DFT results

trigonal PtK<sub>2</sub>C<sub>2</sub>(11-20) (P-3m1, #164) (5.1 Å thick film) was studied in vdW-DF-C09, where its VBM depth below vacuum equals 1.05 eV.
Within PBE, a freestanding sheet of monoclinic PtSnS<sub>4</sub> (P2/m, #10) (1 layer thick) is found to have a VBM depth below vacuum of 6.12 eV.
Within PBE, V<sub>Cd</sub><sup>0</sup> in orthorhombic ordered Cd<sub>0.5</sub>Zn<sub>0.5</sub>O (Pmm2, #25) (32-atom supercell, +1% in-plane biaxial strain, (100)-oriented in the ordered crystal's frame) is found to have a theoretical widest DOS gap near the Fermi level E<sub>F</sub> of 0.215 eV and a theoretical HOMO-LUMO energy gap ΔE<sub>HL</sub> of 0.000 eV.
Measurements on Bi2Te3 (R-3m) find a band gap of 0.1 eV (film, 2 layers, Scanning tunnelling spectroscopy). Within HSE06@PBE, a freestanding sheet of rhombohedral Bi<sub>2</sub>Te<sub>3</sub> (R-3m, #166) (thickness of 2 layers) is found to have a theoretical bandgap energy of 0.85 eV.
Sb<sub>In</sub><sup>0</sup> in trigonal AuInSb<sub>2</sub> (P3m1, #156) (36-atom cell, μ<sub>i</sub> = μ<sub>i</sub>(pure element)) was studied in PBEsol, where its formation enthalpy equals -0.18 eV.
Within r²SCAN, Ge<sub>Ga</sub> in tetragonal Ga<sub>2</sub>S<sub>2</sub>Te (I4<sub>1</sub>md, #109) (1 in every 12 substituted) is found to have a substitution energy E<sub>sub</sub> of 2.04 eV.
rhombohedral ordered In<sub>0.5</sub>Al<sub>0.5</sub>P<sub>0.5</sub>As<sub>0.5</sub>(11-20) (R3m, #160) (12.4 Å thick film) was studied in PBEsol (remark: doubtful: it includes the strain energy of another functional's geometry), where its surface energy equals 0.63 J m⁻².
tetragonal HfH<sub>2</sub>(100) (3.5 Å thick film) was studied in optB88-vdW, where its work function equals 3.11 eV.
monoclinic Cd<sub>2</sub>CaC<sub>3</sub>N<sub>6</sub> (C2/m, #12) was studied in PBE0@PBE, where its theoretical direct band gap equals 4.778 eV.
Within r²SCAN, Bi<sub>Te</sub> in a sheet of Hf<sub>3</sub>S<sub>2</sub>Se<sub>2</sub>Te<sub>2</sub> (1 in every 6 substituted) is found to have a DOS near E<sub>F</sub> (about ±0.4 eV) of 0.143 states/eV per atom.
Within HSE06@PBE, a freestanding sheet of monoclinic ordered W<sub>0.5</sub>Mo<sub>0.5</sub>STe (Cm, #8) (thickness of 2 layers) is found to have a theoretical direct band gap of 1.635 eV.
Within LDA, hexagonal ScTe (P6<sub>3</sub>/mmc, #194) is found to have a DOS near E<sub>F</sub> (about ±0.4 eV) of 0.594 states/eV per atom.
A neutral S vacancy in 2H-MoS2 (P63/mmc) (24-atom cell) was studied in HSE06, where its theoretical widest DOS gap near the Fermi level E<sub>F</sub> equals 0.674 eV and its theoretical HOMO-LUMO energy gap ΔE<sub>HL</sub> equals 0.674 eV.
Within PBEsol, a neutral P vacancy in zinc-blende InP (F-43m) (32-atom cell) (remark: doubtful) is found to have a total spin magnetic moment of the cell of 0.309 Bohr magnetons and a largest local magnetic moment (spin contribution) of 0.013 Bohr magnetons.
A freestanding sheet of monoclinic ordered WS<sub>1.5</sub>Se<sub>0.5</sub> (Cm, #8) (1 layer thick) was studied in PET-OMat-S+D3(BJ) (machine-learned potential), where its enthalpy of formation equals -0.75 eV per atom.
Within PBEsol, a neutral In vacancy in InAl3O6 (R3) (40-atom cell, from the pure elements) is found to have a formation enthalpy of 7.85 eV.
Zr3Ta4C7 (C2/m) was studied in r²SCAN, where its DOS near E<sub>F</sub> (about ±0.4 eV) equals 0.270 states/eV per atom.
Mo<sub>V</sub> in tetragonal VLuS<sub>4</sub> (I4<sub>1</sub>/amd, #141) (1 in every 6 substituted) was studied in AM05 (remark: doubtful: it includes the strain energy of another functional's geometry), where its substitution energy E<sub>sub</sub> equals 1.35 eV.
orthorhombic Nb<sub>2</sub>HfC<sub>3</sub> (Immm, #71) was studied in PET-OMat-S (machine-learned potential), where its enthalpy of formation equals -0.70 eV per atom.
cubic CuGa<sub>2</sub>(110) (Fm-3m, #225) (10.2 Å thick film) was studied in PBEsol, where its DOS near E<sub>F</sub> (about ±0.2 eV) equals 0.329 states/eV per atom.
Within HSE06, cubic ReK<sub>2</sub>I<sub>6</sub> (Fm-3m, #225) is found to have a net magnetization of 0.33 Bohr magnetons per atom.
A (110)-oriented slab of Sn (thickness ≈ 10 Å) was studied in LDA, where its DOS near E<sub>F</sub> (about ±0.2 eV) equals 0.554 states/eV per atom.
Zr<sub>Nb</sub> in rhombohedral MoV<sub>2</sub>NbO<sub>6</sub> (R3, #146) (1 in every 4 substituted) was studied in PBE+D2 (remark: doubtful), where its theoretical HOMO-LUMO energy gap ΔE<sub>HL</sub> equals 0.000 eV.
Sb substituting for Zr in Ba2TiZrO6 (Fm-3m) (1 in 4) was studied in PW91 (remark: doubtful: it includes the strain energy of another functional's geometry), where its substitution energy E<sub>sub</sub> equals 8.11 eV.
Within WC, orthorhombic MoZrP<sub>2</sub>(010) (Imm2, #44) (6.8 Å thick film) is found to have a DOS near E<sub>F</sub> (about ±0.2 eV) of 0.676 states/eV per atom.
Experiment gives PbTe (Fm-3m) an ionisation energy of 5 eV (photoemission threshold). B1 PbTe(001) (13.1 Å thick film) was studied in PBEsol, where its VBM depth below vacuum equals 4.28 eV.
FeB-type TiSi(001) (Pnma, #62) (7.5 Å thick film) was studied in PBE, where its DOS near E<sub>F</sub> (about ±0.2 eV) equals 1.064 states/eV per atom.
When bulk GeS0.5Se0.5 (alloy, Pnma) is measured, the band gap is 1.28 eV (optical absorption). Within optB86b-vdW, a freestanding sheet of orthorhombic ordered GeS<sub>0.5</sub>Se<sub>0.5</sub> (Pmc2<sub>1</sub>, #26) (1 layer thick) is found to have a theoretical bandgap energy of 1.43 eV.
Within SCC-DFTB (tight binding), the (0001) surface of hcp Ag (P63/mmc) (9.6 Å film) is found to have a DOS near E<sub>F</sub> (about ±0.2 eV) of 0.363 states/eV per atom.
Within PBE, V<sub>O</sub><sup>0</sup> (next to 2 Ge and 1 W) in orthorhombic WGe<sub>2</sub>SiO<sub>8</sub> (Immm, #71) (supercell of 24 atoms) is found to have an average outward displacement of the defect's nearest neighbors of -0.127 Å and a maximum atomic displacement in the host lattice of 0.701 Å.
trigonal SnRb<sub>2</sub>F<sub>6</sub>(10-10) (P-3m1, #164) (21.4 Å thick film) was studied in LDA, where its electron affinity equals 2.67 eV.
A freestanding sheet of orthorhombic ordered W<sub>0.5</sub>Mo<sub>0.5</sub>S<sub>1.5</sub>Te<sub>0.5</sub> (Pmn2<sub>1</sub>, #31) (1 layer thick) was studied in HSE06@PBE (remark: doubtful), where its VBM depth below vacuum equals 6.08 eV.